DFT results

* Y3CuZn2 (P-3m1): DFT (r2SCAN) cell volume per atom 22.0 Å³ per atom
* La4Hf3ZrGe4 (C2/m): MACE-MPA-0 (machine-learned potential) cell volume per atom 25.4 Å³ per atom
* InAl4SbAs4 (Imm2), +1% biaxial strain in the (001) plane: DFT (r2SCAN) first-shell As bond distance (max.) 2.631 Å, strain along the (001) plane normal -0.997 %
* B2 ZnMn: DFT (PBEsol) cell volume per atom 12.7 Å³ per atom; vs observed: volume = 14.47 Å³/atom (diffraction)